Calculated properties

With rev-vdW-DF2, we obtain for Sb2Te [P-3m1] a net magnetic moment μ of 0.0 μB/atom.
Calculations on UWO$_{6}$ [R-3, #148] with r²SCANh yield a net magnetic moment μ of 0.0 μB/atom.
With HSE06, we obtain for ZnGeAs2 [P-4m2] a net magnetic moment μ of 0.0 μB/atom.
Calculations on YNi4Zn8 [I4/mmm] with r²SCAN yield a net magnetic moment μ of 0.0 μB/atom.
With r²SCAN+rVV10, we obtain for CdTeO3 [Pbca] a net magnetic moment μ of 0.0 μB/atom.
With r²SCAN, we obtain for Ta$_{8}$CN$_{7}$ [Fm-3m, #225] a net magnetic moment μ of 0.0 μB/atom.
With GGA-PBEsol, we obtain for W$_{4}$Al$_{3}$B$_{4}$ [Immm, #71] a net magnetic moment μ of 0.0 μB/atom.
With r²SCAN+rVV10, we obtain for SrLaAgTe3 [Pnma] a net magnetic moment μ of 0.0 μB/atom.
With HSE06, we obtain for Pb4Zr3GeO12 [R3m] a net magnetic moment μ of 0.0 μB/atom.
Calculations on PrZn3P3 [P63/mmc] with r²SCAN (remark: 4f moments left out) yield a net magnetic moment μ of 0.0 μB/atom.
Calculations on Cr$_{3}$ReB$_{8}$ [Pm, #6] with r²SCAN yield a net magnetic moment μ of 0.0 μB/atom.
Calculations on CaBeGe [I4$_{1}$md, #109] with r²SCAN yield a net magnetic moment μ of 0.0 μB/atom.
Calculations on K$_{3}$TaSeS$_{3}$ [R3m, #160] with r²SCAN+rVV10 yield a net magnetic moment μ of 0.0 μB/atom.
Calculations on ScGaTeO6 [P42nm] with r²SCAN yield a net magnetic moment μ of 0.0 μB/atom.
Calculations on In$_{6}$SnO$_{7}$(OH)$_{7}$ [P1, #1] with r²SCAN yield a net magnetic moment μ of 0.0 μB/atom.
Calculations on MgGa(CN$_{2}$)N [P3m1, #156] with r²SCANh yield a net magnetic moment μ of 0.0 μB/atom.
Calculations on Ta2CdC [P63/mmc] with r²SCAN yield a net magnetic moment μ of 0.0 μB/atom.
Calculations on Cs$_{2}$Na$_{3}$InO$_{4}$ [P2$_{1}$/c, #14] with r²SCAN yield a net magnetic moment μ of 0.0 μB/atom.
With HSE06, we obtain for rhombohedral CsGaSi7Te12 [R3, No. 146] a net magnetic moment μ of 0.0 μB/atom.
With r²SCAN, we obtain for Gd$_{3}$ZnO [Pm-3m, #221] a net magnetic moment μ of 0.0 μB/atom.
Measurements on Fe5SiB2 (I4/mcm) find a saturation moment per atom of 1.133 μB (tetragonal Cr5B3 type, ceramic, 5 K, SQUID magnetometry). With r²SCAN, we obtain for Fe$_{5}$SiB$_{2}$ [I4/mcm, #140] a net magnetic moment μ of 1.4 μB/atom.
Calculations on Hg$_{2}$AuPO$_{4}$ [Pbam, #55] with r²SCAN yield a net magnetic moment μ of 0.0 μB/atom.
With r²SCAN, we obtain for NiZn2Ga [P63/mmc] a net magnetic moment μ of 0.0 μB/atom.
Calculations on Pt$_{2}$SiS$_{6}$ [R-3, #148] with r²SCAN+rVV10 yield a net magnetic moment μ of 0.0 μB/atom.
Calculations on LaMg$_{2}$TaN$_{4}$ [P3$_{1}$21, #152] with GGA-PBEsol yield a net magnetic moment μ of 0.0 μB/atom.
With r²SCAN+rVV10, we obtain for Cs$_{3}$BiTe$_{3}$ [Pnma, #62] a net magnetic moment μ of 0.0 μB/atom.
In experiments on FeCo (Pm-3m), the saturation moment per atom is 2.35 μB (CsCl type (B2), atomically ordered). Calculations on CsCl-type FeCo with r²SCAN yield a net magnetic moment μ of 2.4 μB/atom.
With r²SCAN+rVV10, we obtain for NaBiTe$_{2}$ [Fd-3m, #227] a net magnetic moment μ of 0.0 μB/atom.
With r²SCAN+rVV10, we obtain for Cs$_{5}$InPb$_{8}$ [R-3m, #166] a net magnetic moment μ of 0.0 μB/atom.
Calculations on RbGdHf$_{2}$O$_{6}$ [Cmc2$_{1}$, #36] with r²SCAN yield a net magnetic moment μ of 0.0 μB/atom.
Calculations on InTi$_{2}$O$_{5}$ [P2/m, #10] with revTPSS yield a net magnetic moment μ of 0.0 μB/atom.
With r²SCAN, we obtain for MnIr$_{2}$Se$_{4}$ [C2/m, #12] a net magnetic moment μ of 0.0 μB/atom.